Relaxed structures from a DFT study of Cu on Mo's site in MoSe2 (P63/mmc)

They can include metastable forms and reference structures, such as a clean host or a free molecule. Learned potentials proposed many of the starting structures, and made any amorphous part.

A periodic cell (CuMo17Se36, charge -2, net moment 3 μB), relaxed in HSE06 with forces of up to 0.15 eV/Å left:
54
Lattice="9.916 0 0 4.958 8.5875 0 0 0 13.0926" pbc="T T T"
Se 1.816 0.873 1.541
Se 4.992 0.925 1.56
Se 8.167 0.939 1.573
Se 8.318 6.635 1.627
Se 4.955 6.681 1.635
Se 11.541 6.669 1.622
Se 3.237 3.818 1.695
Se 6.622 3.85 1.674
Se 9.902 3.724 1.827
Cu 9.961 1.427 3.067
Mo 6.688 7.598 3.232
Mo 13.173 7.625 3.242
Mo 3.419 1.832 3.252
Mo 6.511 1.916 3.262
Mo 4.938 4.78 3.28
Mo 11.52 4.87 3.338
Mo 9.93 7.651 3.283
Mo 8.222 4.839 3.352
Se 1.668 0.983 4.818
Se 8.309 1.046 4.79
Se 3.268 3.793 4.888
Se 6.578 3.826 4.928
Se 4.961 6.724 4.867
Se 8.263 6.745 4.949
Se 11.584 6.756 4.949
Se 4.978 0.939 4.974
Se 9.895 3.987 5.053
Se 3.303 1.917 8.178
Se 6.613 1.917 8.178
Se 9.916 1.917 8.178
Se 4.955 4.783 8.177
Se 8.263 4.78 8.171
Se 11.568 4.78 8.171
Se 6.608 7.645 8.178
Se 9.916 7.643 8.179
Se 13.222 7.648 8.177
Mo 1.658 0.967 9.82
Mo 4.962 0.968 9.818
Mo 8.268 0.968 9.819
Mo 3.306 3.83 9.817
Mo 6.615 3.832 9.816
Mo 9.919 3.833 9.812
Mo 4.96 6.694 9.817
Mo 8.264 6.688 9.814
Mo 11.574 6.689 9.816
Se 3.306 1.919 11.457
Se 6.611 1.92 11.456
Se 9.917 1.921 11.457
Se 4.956 4.78 11.455
Se 8.265 4.777 11.456
Se 11.565 4.778 11.458
Se 6.612 7.639 11.456
Se 9.916 7.639 11.452
Se 13.22 7.642 11.457

A periodic cell (CuMo17Se36, charge -3, net moment 2 μB), relaxed in HSE06 with forces of up to 0.14 eV/Å left:
54
Lattice="9.916 0 0 4.958 8.5875 0 0 0 13.0926" pbc="T T T"
Se 1.802 0.88 1.542
Se 4.977 0.937 1.575
Se 8.144 0.916 1.555
Se 8.327 6.629 1.63
Se 4.961 6.701 1.646
Se 11.525 6.658 1.6
Se 3.256 3.836 1.684
Se 6.621 3.866 1.666
Se 9.913 3.669 1.872
Cu 9.937 1.357 3.063
Mo 6.708 7.604 3.235
Mo 13.131 7.603 3.24
Mo 3.411 1.878 3.255
Mo 6.515 1.934 3.253
Mo 4.942 4.796 3.279
Mo 8.243 4.828 3.349
Mo 11.546 4.881 3.34
Mo 9.934 7.64 3.284
Se 1.647 0.994 4.81
Se 8.308 1.036 4.786
Se 3.288 3.811 4.898
Se 6.581 3.835 4.92
Se 4.963 6.74 4.859
Se 8.273 6.735 4.948
Se 4.98 0.952 4.955
Se 11.572 6.752 4.975
Se 9.903 3.949 5.051
Se 3.304 1.918 8.176
Se 6.613 1.918 8.177
Se 9.916 1.919 8.177
Se 4.957 4.786 8.175
Se 8.264 4.781 8.166
Se 11.566 4.78 8.166
Se 6.609 7.647 8.177
Se 9.916 7.645 8.179
Se 13.223 7.65 8.175
Mo 1.659 0.968 9.819
Mo 4.962 0.97 9.819
Mo 8.265 0.968 9.821
Mo 3.305 3.832 9.817
Mo 6.616 3.832 9.817
Mo 9.919 3.835 9.812
Mo 4.96 6.696 9.818
Mo 8.264 6.687 9.815
Mo 11.575 6.689 9.814
Se 3.306 1.921 11.459
Se 6.613 1.921 11.46
Se 9.918 1.922 11.459
Se 4.957 4.782 11.457
Se 8.266 4.777 11.46
Se 11.565 4.779 11.46
Se 6.614 7.642 11.458
Se 9.917 7.64 11.453
Se 13.219 7.644 11.46

A periodic cell (CuMo17Se36, charge -4, net moment 1 μB), relaxed in HSE06:
54
Lattice="9.916 0 0 4.958 8.5875 0 0 0 13.0926" pbc="T T T"
Se 9.909 3.994 1.508
Se 4.97 0.968 1.567
Se 6.608 3.845 1.639
Se 8.265 6.774 1.603
Se 11.575 6.782 1.583
Se 1.64 1.015 1.738
Se 8.284 1.04 1.75
Se 3.285 3.819 1.655
Se 4.963 6.733 1.678
Mo 8.272 4.887 3.206
Mo 11.545 4.907 3.214
Mo 3.421 1.873 3.292
Mo 6.494 1.915 3.289
Mo 4.95 4.803 3.268
Mo 6.679 7.609 3.311
Mo 13.154 7.603 3.312
Mo 9.927 7.686 3.267
Cu 9.922 1.363 3.461
Se 9.911 3.757 4.716
Se 3.254 3.846 4.86
Se 6.645 3.87 4.865
Se 4.963 6.692 4.918
Se 8.316 6.677 4.923
Se 11.532 6.69 4.946
Se 1.786 0.914 4.993
Se 8.152 0.936 4.992
Se 4.977 0.953 4.995
Se 3.307 1.922 8.177
Se 6.613 1.919 8.177
Se 9.919 1.926 8.181
Se 4.958 4.781 8.177
Se 8.268 4.779 8.174
Se 11.563 4.78 8.174
Se 6.611 7.638 8.177
Se 9.916 7.645 8.183
Se 13.22 7.647 8.174
Mo 1.663 0.962 9.818
Mo 4.96 0.974 9.823
Mo 8.266 0.969 9.82
Mo 3.306 3.831 9.822
Mo 6.617 3.829 9.823
Mo 9.916 3.842 9.83
Mo 4.959 6.692 9.823
Mo 8.262 6.685 9.825
Mo 11.576 6.688 9.823
Se 3.303 1.919 11.469
Se 6.615 1.917 11.47
Se 9.92 1.919 11.464
Se 4.959 4.781 11.47
Se 8.261 4.781 11.477
Se 11.569 4.782 11.474
Se 6.609 7.644 11.467
Se 9.918 7.644 11.464
Se 13.223 7.649 11.466

A periodic cell (CuMo17Se36, charge -5), relaxed in HSE06:
54
Lattice="9.916 0 0 4.958 8.5875 0 0 0 13.0926" pbc="T T T"
Se 9.912 3.992 1.504
Se 4.966 0.968 1.567
Se 3.292 3.825 1.644
Se 6.605 3.853 1.628
Se 8.261 6.772 1.619
Se 11.58 6.783 1.593
Se 8.277 1.058 1.747
Se 4.963 6.741 1.679
Se 1.632 1.034 1.766
Mo 8.268 4.867 3.201
Mo 11.554 4.887 3.206
Mo 3.423 1.889 3.289
Mo 6.489 1.933 3.275
Mo 4.952 4.806 3.264
Mo 6.669 7.618 3.317
Mo 13.164 7.604 3.317
Mo 9.926 7.687 3.268
Cu 9.917 1.327 3.484
Se 9.911 3.73 4.696
Se 3.26 3.851 4.859
Se 6.643 3.873 4.862
Se 4.963 6.69 4.922
Se 8.315 6.667 4.906
Se 11.529 6.674 4.936
Se 1.812 0.913 5.019
Se 8.133 0.932 4.992
Se 4.98 0.96 4.992
Se 13.201 7.647 8.141
Se 3.302 1.913 8.181
Se 6.619 1.909 8.176
Se 9.919 1.931 8.199
Se 4.957 4.79 8.204
Se 8.265 4.788 8.182
Se 11.572 4.786 8.172
Se 6.619 7.637 8.151
Se 9.919 7.649 8.181
Mo 1.662 0.918 9.816
Mo 8.26 0.919 9.817
Mo 4.964 0.961 9.826
Mo 3.289 3.832 9.824
Mo 6.64 3.829 9.826
Mo 9.928 3.878 9.831
Mo 4.945 6.741 9.82
Mo 8.258 6.699 9.822
Mo 11.584 6.69 9.82
Se 9.918 1.923 11.447
Se 4.958 4.793 11.447
Se 3.294 1.905 11.472
Se 6.625 1.905 11.475
Se 8.259 4.795 11.47
Se 11.579 4.791 11.477
Se 6.615 7.642 11.486
Se 9.922 7.643 11.464
Se 13.207 7.649 11.491

A periodic cell (CuMo17Se36, charge -5), relaxed in HSE06 with forces of up to 0.14 eV/Å left:
54
Lattice="9.916 0 0 4.958 8.5875 0 0 0 13.0926" pbc="T T T"
Se 9.906 3.981 1.534
Se 4.975 0.965 1.562
Se 6.612 3.843 1.646
Se 8.269 6.769 1.602
Se 11.57 6.775 1.582
Se 1.654 1.007 1.721
Se 8.276 1.029 1.735
Se 3.277 3.818 1.663
Se 4.966 6.726 1.676
Mo 8.275 4.891 3.217
Mo 11.539 4.915 3.226
Mo 3.426 1.863 3.29
Mo 6.492 1.909 3.289
Mo 4.949 4.799 3.27
Mo 6.685 7.61 3.307
Mo 13.151 7.603 3.303
Mo 9.927 7.688 3.269
Cu 9.922 1.376 3.43
Se 9.912 3.78 4.745
Se 3.252 3.841 4.859
Se 6.644 3.866 4.868
Se 4.963 6.694 4.913
Se 8.312 6.686 4.929
Se 1.77 0.923 4.976
Se 8.162 0.946 4.973
Se 4.976 0.951 5.002
Se 11.535 6.703 4.951
Se 13.222 7.591 8.139
Se 3.306 1.919 8.185
Se 6.626 1.929 8.2
Se 9.879 1.947 8.219
Se 4.955 4.782 8.171
Se 8.265 4.798 8.18
Se 11.589 4.783 8.155
Se 6.597 7.648 8.19
Se 9.928 7.641 8.192
Mo 8.25 0.838 9.82
Mo 1.651 0.977 9.819
Mo 4.963 0.966 9.823
Mo 3.313 3.837 9.823
Mo 6.601 3.876 9.822
Mo 9.959 3.923 9.83
Mo 4.938 6.675 9.823
Mo 8.269 6.701 9.824
Mo 11.596 6.67 9.824
Se 6.628 1.927 11.446
Se 9.88 1.94 11.428
Se 3.303 1.917 11.461
Se 4.956 4.782 11.476
Se 8.259 4.8 11.471
Se 11.596 4.785 11.496
Se 9.929 7.641 11.456
Se 13.224 7.594 11.505
Se 6.596 7.654 11.455

A periodic cell (CuMo17Se36, charge -1), relaxed in HSE06:
54
Lattice="9.916 0 0 4.958 8.5875 0 0 0 13.0926" pbc="T T T"
Se 1.746 0.878 1.626
Se 4.96 0.942 1.609
Se 6.597 3.865 1.641
Se 4.963 6.713 1.647
Se 8.318 6.659 1.604
Se 11.524 6.659 1.597
Se 8.226 0.948 1.671
Se 3.28 3.839 1.661
Se 9.881 3.778 1.744
Cu 9.945 1.372 3.209
Mo 3.371 1.939 3.272
Mo 6.532 1.978 3.271
Mo 4.943 4.807 3.278
Mo 8.23 4.823 3.296
Mo 11.556 4.832 3.305
Mo 6.719 7.564 3.257
Mo 9.928 7.62 3.278
Mo 13.132 7.567 3.261
Se 1.685 0.929 4.836
Se 8.285 1.005 4.81
Se 4.967 0.945 4.933
Se 3.294 3.833 4.91
Se 6.589 3.855 4.92
Se 9.879 3.878 4.939
Se 4.964 6.73 4.885
Se 8.297 6.691 4.953
Se 11.545 6.7 4.967
Se 3.305 1.919 8.184
Se 6.611 1.92 8.185
Se 9.916 1.92 8.182
Se 4.957 4.784 8.183
Se 8.263 4.78 8.181
Se 11.566 4.779 8.179
Se 6.61 7.643 8.185
Se 9.916 7.646 8.186
Se 13.222 7.645 8.184
Mo 1.656 0.969 9.821
Mo 4.962 0.969 9.822
Mo 8.269 0.969 9.822
Mo 3.307 3.832 9.82
Mo 6.614 3.833 9.822
Mo 9.919 3.831 9.819
Mo 4.961 6.693 9.821
Mo 8.267 6.69 9.821
Mo 11.573 6.69 9.819
Se 3.305 1.921 11.457
Se 6.612 1.919 11.459
Se 9.917 1.92 11.459
Se 4.956 4.782 11.458
Se 8.265 4.778 11.46
Se 11.566 4.779 11.459
Se 6.612 7.642 11.457
Se 9.918 7.642 11.455
Se 13.221 7.644 11.458

A periodic cell (CuMo17Se36, charge -1), relaxed in HSE06:
54
Lattice="9.916 0 0 4.958 8.5875 0 0 0 13.0926" pbc="T T T"
Se 1.746 0.878 1.613
Se 4.976 0.931 1.582
Se 4.954 6.682 1.648
Se 8.307 6.672 1.601
Se 11.533 6.676 1.61
Se 8.243 0.961 1.667
Se 3.257 3.824 1.673
Se 6.614 3.845 1.656
Se 9.886 3.826 1.727
Cu 9.953 1.402 3.193
Mo 3.39 1.881 3.264
Mo 6.527 1.933 3.276
Mo 4.943 4.775 3.279
Mo 11.527 4.847 3.306
Mo 8.231 4.851 3.305
Mo 6.705 7.56 3.258
Mo 9.923 7.635 3.279
Mo 13.154 7.592 3.259
Se 1.67 0.931 4.836
Se 8.304 1.015 4.809
Se 3.27 3.811 4.895
Se 6.601 3.838 4.919
Se 4.954 6.701 4.883
Se 4.964 0.934 4.961
Se 9.887 3.928 4.957
Se 8.286 6.713 4.961
Se 11.556 6.72 4.952
Se 3.304 1.918 8.184
Se 6.612 1.919 8.185
Se 9.916 1.92 8.184
Se 4.956 4.782 8.183
Se 8.263 4.78 8.181
Se 11.566 4.78 8.179
Se 6.609 7.643 8.185
Se 9.917 7.644 8.185
Se 13.222 7.645 8.184
Mo 1.656 0.968 9.822
Mo 4.961 0.968 9.822
Mo 8.269 0.968 9.822
Mo 3.306 3.831 9.82
Mo 6.614 3.832 9.821
Mo 9.919 3.832 9.82
Mo 4.96 6.692 9.822
Mo 8.266 6.69 9.821
Mo 11.573 6.69 9.82
Se 3.305 1.919 11.459
Se 6.612 1.919 11.458
Se 9.917 1.92 11.459
Se 4.956 4.781 11.459
Se 8.264 4.779 11.46
Se 11.566 4.779 11.461
Se 6.611 7.641 11.457
Se 9.918 7.641 11.456
Se 13.221 7.643 11.459

A periodic cell (CuMo17Se36, charge +1), relaxed in HSE06 with forces of up to 0.13 eV/Å left:
54
Lattice="9.916 0 0 4.958 8.5875 0 0 0 13.0926" pbc="T T T"
Se 1.847 0.798 1.528
Se 5.007 0.932 1.596
Se 8.255 0.997 1.632
Se 6.561 3.859 1.634
Se 8.332 6.614 1.573
Se 11.542 6.641 1.631
Se 4.944 6.683 1.611
Se 3.221 3.809 1.665
Se 9.841 3.759 1.767
Cu 10.058 1.452 3.075
Mo 3.358 1.867 3.242
Mo 6.726 7.54 3.208
Mo 13.186 7.639 3.237
Mo 6.555 1.989 3.27
Mo 4.908 4.786 3.271
Mo 8.154 4.825 3.318
Mo 11.477 4.804 3.343
Mo 9.922 7.62 3.27
Se 8.396 1.117 4.745
Se 1.699 0.89 4.81
Se 4.973 0.939 4.912
Se 3.257 3.785 4.904
Se 6.538 3.854 4.949
Se 4.957 6.733 4.862
Se 11.583 6.739 4.925
Se 9.843 3.986 5.013
Se 8.271 6.71 4.97
Se 3.303 1.913 8.171
Se 6.612 1.915 8.17
Se 9.917 1.915 8.173
Se 4.95 4.782 8.171
Se 8.258 4.779 8.172
Se 11.566 4.78 8.167
Se 6.607 7.642 8.174
Se 9.918 7.642 8.172
Se 13.22 7.645 8.17
Mo 1.655 0.965 9.81
Mo 4.962 0.966 9.805
Mo 8.268 0.968 9.808
Mo 3.304 3.829 9.803
Mo 6.61 3.83 9.805
Mo 9.918 3.829 9.803
Mo 4.957 6.692 9.807
Mo 8.266 6.69 9.805
Mo 11.573 6.69 9.805
Se 3.307 1.918 11.44
Se 6.61 1.919 11.44
Se 9.916 1.919 11.443
Se 4.95 4.778 11.439
Se 8.262 4.776 11.439
Se 11.564 4.778 11.441
Se 6.609 7.636 11.439
Se 9.918 7.639 11.438
Se 13.216 7.643 11.443

A periodic cell (CuMo17Se36, charge -2, net moment 1 μB), relaxed in HSE06:
54
Lattice="9.916 0 0 4.958 8.5875 0 0 0 13.0926" pbc="T T T"
Se 1.799 0.867 1.533
Se 4.955 0.937 1.595
Se 8.138 0.904 1.557
Se 8.322 6.638 1.619
Se 4.958 6.697 1.638
Se 11.528 6.653 1.619
Se 3.268 3.841 1.677
Se 6.642 3.852 1.676
Se 9.917 3.716 1.841
Cu 9.931 1.395 3.069
Mo 6.704 7.598 3.23
Mo 13.147 7.61 3.241
Mo 3.379 1.898 3.259
Mo 6.519 1.912 3.259
Mo 4.952 4.794 3.28
Mo 11.549 4.849 3.339
Mo 9.923 7.633 3.283
Mo 8.261 4.849 3.352
Se 1.648 0.978 4.816
Se 8.291 1.009 4.802
Se 4.957 0.95 4.94
Se 3.3 3.818 4.907
Se 6.601 3.825 4.921
Se 4.965 6.739 4.861
Se 9.91 3.984 5.041
Se 8.265 6.75 4.956
Se 11.574 6.741 4.954
Se 3.304 1.918 8.178
Se 6.613 1.918 8.178
Se 9.916 1.918 8.178
Se 4.958 4.784 8.177
Se 8.264 4.781 8.172
Se 11.568 4.781 8.172
Se 6.609 7.646 8.179
Se 9.917 7.645 8.179
Se 13.222 7.647 8.177
Mo 1.657 0.968 9.82
Mo 4.962 0.969 9.818
Mo 8.266 0.968 9.82
Mo 3.307 3.831 9.816
Mo 6.615 3.831 9.816
Mo 9.919 3.833 9.813
Mo 4.961 6.694 9.817
Mo 8.265 6.689 9.816
Mo 11.574 6.69 9.816
Se 3.307 1.92 11.457
Se 6.611 1.919 11.458
Se 9.917 1.921 11.458
Se 4.958 4.781 11.456
Se 8.267 4.777 11.457
Se 11.566 4.778 11.457
Se 6.612 7.641 11.457
Se 9.918 7.641 11.453
Se 13.22 7.642 11.458

A periodic cell (CuMo17Se36, net moment 1 μB), relaxed in HSE06 with forces of up to 0.28 eV/Å left:
54
Lattice="9.916 0 0 4.958 8.5875 0 0 0 13.0926" pbc="T T T"
Se 1.759 0.852 1.577
Se 4.967 0.926 1.557
Se 8.209 0.929 1.615
Se 4.947 6.651 1.618
Se 8.321 6.667 1.585
Se 11.524 6.665 1.607
Se 3.256 3.825 1.657
Se 6.65 3.844 1.659
Se 9.88 3.837 1.737
Cu 9.94 1.45 3.104
Mo 3.378 1.874 3.24
Mo 6.529 1.898 3.248
Mo 6.686 7.552 3.229
Mo 13.166 7.574 3.237
Mo 4.95 4.755 3.267
Mo 11.54 4.837 3.309
Mo 8.26 4.88 3.329
Mo 9.914 7.649 3.269
Se 1.632 0.949 4.782
Se 8.335 1.005 4.77
Se 4.961 0.938 4.947
Se 3.278 3.799 4.891
Se 6.62 3.822 4.907
Se 4.955 6.683 4.867
Se 11.557 6.729 4.938
Se 9.861 4.018 5.007
Se 8.276 6.76 4.958
Se 3.304 1.915 8.173
Se 6.613 1.916 8.173
Se 9.917 1.918 8.172
Se 4.957 4.779 8.171
Se 8.261 4.78 8.17
Se 11.569 4.779 8.168
Se 6.609 7.643 8.173
Se 9.917 7.642 8.173
Se 13.223 7.643 8.171
Mo 1.656 0.967 9.81
Mo 4.963 0.967 9.808
Mo 8.27 0.967 9.809
Mo 3.308 3.829 9.807
Mo 6.615 3.83 9.808
Mo 9.92 3.831 9.805
Mo 4.961 6.69 9.808
Mo 8.266 6.689 9.806
Mo 11.574 6.689 9.806
Se 3.306 1.917 11.444
Se 6.612 1.917 11.443
Se 9.917 1.92 11.445
Se 4.957 4.778 11.444
Se 8.264 4.778 11.444
Se 11.567 4.778 11.444
Se 6.611 7.638 11.443
Se 9.918 7.639 11.44
Se 13.221 7.64 11.443

A periodic cell (CuMo17Se36, charge +1, net moment 2 μB), relaxed in DD-RSH-CAM with forces of up to 0.15 eV/Å left:
54
Lattice="9.916 0 0 4.958 8.5875 0 0 0 13.0926" pbc="T T T"
Se 1.769 0.872 1.573
Se 4.972 0.935 1.599
Se 8.207 0.956 1.618
Se 3.292 3.822 1.633
Se 6.591 3.833 1.628
Se 4.96 6.721 1.631
Se 8.308 6.668 1.565
Se 11.549 6.672 1.594
Se 9.871 3.821 1.719
Cu 9.942 1.505 3.22
Mo 6.719 7.591 3.246
Mo 3.36 1.89 3.252
Mo 6.536 1.919 3.27
Mo 4.945 4.795 3.26
Mo 11.574 4.824 3.276
Mo 8.205 4.861 3.271
Mo 9.922 7.614 3.259
Mo 13.157 7.623 3.251
Se 1.728 0.902 4.883
Se 4.953 0.933 4.92
Se 8.224 0.987 4.886
Se 3.299 3.815 4.892
Se 6.584 3.838 4.907
Se 9.869 3.885 4.882
Se 4.963 6.734 4.873
Se 11.559 6.693 4.934
Se 8.295 6.689 4.957
Se 3.304 1.915 8.17
Se 6.61 1.914 8.168
Se 9.918 1.912 8.169
Se 4.956 4.779 8.169
Se 8.266 4.776 8.167
Se 11.567 4.776 8.167
Se 6.611 7.64 8.169
Se 9.917 7.643 8.171
Se 13.221 7.643 8.169
Mo 1.658 0.964 9.807
Mo 4.962 0.968 9.806
Mo 8.269 0.967 9.806
Mo 3.308 3.829 9.804
Mo 6.616 3.829 9.802
Mo 9.92 3.826 9.803
Mo 4.962 6.692 9.804
Mo 8.268 6.688 9.803
Mo 11.573 6.689 9.803
Se 3.305 1.916 11.441
Se 6.61 1.919 11.439
Se 9.917 1.916 11.442
Se 4.958 4.779 11.438
Se 8.265 4.776 11.439
Se 11.565 4.776 11.44
Se 6.612 7.638 11.439
Se 9.917 7.64 11.437
Se 13.219 7.641 11.44

A periodic cell (CuMo17Se36, net moment 3 μB), relaxed in DD-RSH-CAM with forces of up to 0.11 eV/Å left:
54
Lattice="9.916 0 0 4.958 8.5875 0 0 0 13.0926" pbc="T T T"
Se 1.776 0.863 1.555
Se 4.964 0.944 1.626
Se 8.173 0.901 1.567
Se 4.953 6.671 1.627
Se 8.302 6.659 1.614
Se 11.539 6.663 1.627
Se 3.269 3.821 1.675
Se 6.63 3.833 1.667
Se 9.9 3.825 1.738
Cu 9.927 1.513 3.115
Mo 6.666 7.579 3.244
Mo 3.344 1.885 3.268
Mo 6.568 1.908 3.268
Mo 4.948 4.778 3.283
Mo 8.271 4.843 3.331
Mo 11.528 4.836 3.334
Mo 9.918 7.638 3.284
Mo 13.177 7.597 3.253
Se 1.66 0.944 4.856
Se 4.963 0.952 4.919
Se 8.277 0.982 4.861
Se 3.294 3.806 4.916
Se 6.606 3.813 4.922
Se 4.958 6.706 4.89
Se 11.576 6.736 4.948
Se 9.9 3.991 5.015
Se 8.261 6.736 4.96
Se 3.304 1.914 8.184
Se 6.612 1.914 8.185
Se 9.916 1.915 8.186
Se 4.957 4.779 8.184
Se 8.262 4.779 8.183
Se 11.568 4.779 8.181
Se 6.609 7.643 8.186
Se 9.916 7.642 8.186
Se 13.222 7.643 8.185
Mo 1.657 0.966 9.824
Mo 4.963 0.967 9.821
Mo 8.268 0.966 9.824
Mo 3.309 3.828 9.819
Mo 6.615 3.829 9.82
Mo 9.92 3.83 9.819
Mo 4.962 6.691 9.822
Mo 8.267 6.689 9.82
Mo 11.574 6.69 9.82
Se 3.308 1.918 11.458
Se 6.609 1.917 11.458
Se 9.916 1.919 11.46
Se 4.957 4.777 11.457
Se 8.264 4.777 11.458
Se 11.567 4.777 11.458
Se 6.611 7.638 11.458
Se 9.917 7.64 11.456
Se 13.22 7.639 11.459

A periodic cell (CuMo17Se36, charge -1, net moment 4 μB), relaxed in DD-RSH-CAM with forces of up to 0.24 eV/Å left:
54
Lattice="9.916 0 0 4.958 8.5875 0 0 0 13.0926" pbc="T T T"
Se 1.745 0.893 1.595
Se 4.973 0.946 1.602
Se 8.216 0.944 1.608
Se 4.954 6.69 1.646
Se 8.303 6.685 1.599
Se 11.549 6.692 1.616
Se 3.264 3.818 1.661
Se 6.628 3.838 1.653
Se 9.892 3.883 1.663
Cu 9.938 1.453 3.224
Mo 3.369 1.87 3.264
Mo 6.546 1.91 3.27
Mo 4.948 4.773 3.273
Mo 11.538 4.843 3.287
Mo 8.255 4.852 3.291
Mo 6.694 7.58 3.26
Mo 9.92 7.644 3.274
Mo 13.164 7.605 3.264
Se 1.707 0.924 4.898
Se 4.968 0.949 4.936
Se 8.249 0.971 4.889
Se 3.271 3.811 4.889
Se 6.618 3.833 4.904
Se 4.957 6.7 4.885
Se 11.559 6.711 4.932
Se 9.895 3.939 4.952
Se 8.288 6.713 4.95
Se 3.305 1.917 8.178
Se 6.612 1.917 8.178
Se 9.917 1.918 8.179
Se 4.956 4.78 8.178
Se 8.263 4.779 8.175
Se 11.567 4.779 8.174
Se 6.609 7.642 8.179
Se 9.917 7.643 8.18
Se 13.222 7.644 8.177
Mo 1.658 0.966 9.817
Mo 4.962 0.969 9.816
Mo 8.268 0.967 9.817
Mo 3.307 3.829 9.816
Mo 6.615 3.83 9.815
Mo 9.92 3.832 9.815
Mo 4.96 6.692 9.816
Mo 8.266 6.689 9.816
Mo 11.574 6.69 9.816
Se 3.305 1.917 11.455
Se 6.612 1.918 11.454
Se 9.917 1.919 11.454
Se 4.956 4.779 11.454
Se 8.263 4.778 11.455
Se 11.567 4.779 11.456
Se 6.61 7.64 11.454
Se 9.917 7.641 11.452
Se 13.221 7.643 11.455

A periodic cell (CuMo17Se36, charge -3, net moment 2 μB), relaxed in DD-RSH-CAM:
54
Lattice="9.916 0 0 4.958 8.5875 0 0 0 13.0926" pbc="T T T"
Se 1.747 0.904 1.603
Se 4.973 0.936 1.576
Se 8.198 0.93 1.615
Se 8.313 6.668 1.601
Se 11.536 6.689 1.58
Se 3.268 3.821 1.674
Se 6.615 3.841 1.658
Se 9.91 3.83 1.707
Se 4.963 6.716 1.67
Cu 9.932 1.532 3.204
Mo 3.411 1.864 3.266
Mo 6.511 1.9 3.265
Mo 4.945 4.787 3.276
Mo 8.245 4.856 3.298
Mo 11.549 4.897 3.294
Mo 6.734 7.593 3.264
Mo 9.931 7.635 3.277
Mo 13.108 7.587 3.267
Se 1.703 0.942 4.883
Se 8.243 0.966 4.868
Se 3.277 3.812 4.883
Se 6.601 3.828 4.901
Se 9.908 3.893 4.943
Se 4.964 6.724 4.871
Se 4.975 0.942 4.963
Se 8.298 6.701 4.959
Se 11.547 6.715 4.979
Se 3.306 1.916 8.172
Se 6.613 1.916 8.172
Se 9.917 1.918 8.171
Se 4.957 4.78 8.169
Se 8.265 4.776 8.164
Se 11.565 4.777 8.163
Se 6.609 7.641 8.172
Se 9.916 7.643 8.175
Se 13.223 7.645 8.17
Mo 1.659 0.965 9.814
Mo 4.963 0.968 9.817
Mo 8.267 0.967 9.815
Mo 3.306 3.829 9.814
Mo 6.614 3.828 9.813
Mo 9.919 3.832 9.813
Mo 4.961 6.688 9.814
Mo 8.265 6.685 9.813
Mo 11.574 6.686 9.812
Se 3.305 1.917 11.458
Se 6.615 1.917 11.46
Se 9.918 1.918 11.457
Se 4.957 4.778 11.458
Se 8.264 4.774 11.46
Se 11.565 4.777 11.46
Se 6.611 7.64 11.456
Se 9.917 7.637 11.453
Se 13.221 7.642 11.457

A periodic cell (CuMo17Se36, charge -4, net moment 1 μB), relaxed in DD-RSH-CAM with forces of up to 0.13 eV/Å left:
54
Lattice="9.916 0 0 4.958 8.5875 0 0 0 13.0926" pbc="T T T"
Se 4.971 0.965 1.571
Se 6.615 3.841 1.647
Se 9.909 3.966 1.556
Se 8.277 6.755 1.594
Se 11.567 6.76 1.58
Se 1.677 0.983 1.683
Se 8.252 1.008 1.695
Se 3.282 3.821 1.662
Se 4.963 6.726 1.673
Mo 8.272 4.897 3.229
Mo 11.546 4.909 3.236
Mo 3.414 1.869 3.287
Mo 6.5 1.902 3.286
Mo 4.951 4.798 3.271
Mo 6.694 7.606 3.294
Mo 13.142 7.6 3.296
Mo 9.925 7.675 3.269
Cu 9.921 1.477 3.392
Se 9.907 3.836 4.803
Se 3.261 3.84 4.867
Se 6.64 3.859 4.871
Se 4.963 6.704 4.905
Se 8.306 6.693 4.937
Se 1.759 0.926 4.972
Se 8.173 0.943 4.974
Se 4.973 0.952 4.987
Se 11.54 6.702 4.955
Se 3.306 1.92 8.179
Se 6.614 1.918 8.18
Se 9.917 1.923 8.182
Se 4.958 4.78 8.176
Se 8.267 4.777 8.175
Se 11.563 4.777 8.175
Se 6.61 7.636 8.179
Se 9.917 7.642 8.185
Se 13.222 7.643 8.178
Mo 1.661 0.962 9.821
Mo 4.961 0.973 9.825
Mo 8.266 0.968 9.823
Mo 3.307 3.83 9.824
Mo 6.614 3.829 9.825
Mo 9.916 3.838 9.83
Mo 4.961 6.688 9.826
Mo 8.262 6.683 9.826
Mo 11.577 6.684 9.825
Se 3.304 1.918 11.47
Se 6.614 1.916 11.472
Se 9.919 1.917 11.467
Se 4.958 4.779 11.475
Se 8.261 4.779 11.48
Se 11.568 4.779 11.478
Se 6.61 7.642 11.469
Se 9.918 7.641 11.466
Se 13.223 7.646 11.469

A periodic cell (CuMo17Se36, charge -5), relaxed in DD-RSH-CAM with forces of up to 0.10 eV/Å left:
54
Lattice="9.916 0 0 4.958 8.5875 0 0 0 13.0926" pbc="T T T"
Se 9.913 3.981 1.516
Se 4.966 0.968 1.568
Se 3.29 3.825 1.646
Se 6.604 3.853 1.627
Se 8.263 6.767 1.616
Se 11.578 6.779 1.591
Se 1.652 1.02 1.736
Se 8.259 1.044 1.719
Se 4.963 6.748 1.682
Mo 8.27 4.869 3.205
Mo 11.552 4.89 3.212
Mo 3.42 1.885 3.286
Mo 6.493 1.93 3.271
Mo 4.952 4.809 3.264
Mo 6.676 7.623 3.316
Mo 13.158 7.609 3.315
Mo 9.926 7.683 3.268
Cu 9.917 1.354 3.48
Se 9.911 3.747 4.721
Se 3.261 3.849 4.859
Se 6.641 3.87 4.861
Se 4.962 6.701 4.919
Se 8.314 6.668 4.91
Se 11.53 6.678 4.94
Se 1.825 0.908 5.03
Se 8.12 0.928 5.007
Se 4.981 0.961 4.984
Se 13.206 7.649 8.147
Se 3.303 1.915 8.174
Se 6.618 1.909 8.173
Se 9.922 1.929 8.193
Se 4.957 4.787 8.193
Se 8.264 4.784 8.178
Se 11.57 4.783 8.172
Se 6.616 7.637 8.154
Se 9.917 7.65 8.18
Mo 1.668 0.928 9.816
Mo 8.262 0.936 9.818
Mo 4.96 0.97 9.826
Mo 3.296 3.828 9.824
Mo 6.63 3.825 9.825
Mo 9.922 3.869 9.831
Mo 4.949 6.726 9.821
Mo 8.256 6.695 9.823
Mo 11.583 6.69 9.82
Se 3.295 1.907 11.478
Se 6.624 1.905 11.48
Se 9.922 1.922 11.453
Se 4.959 4.789 11.458
Se 8.258 4.79 11.474
Se 11.577 4.787 11.477
Se 6.612 7.643 11.485
Se 9.921 7.644 11.466
Se 13.211 7.651 11.485
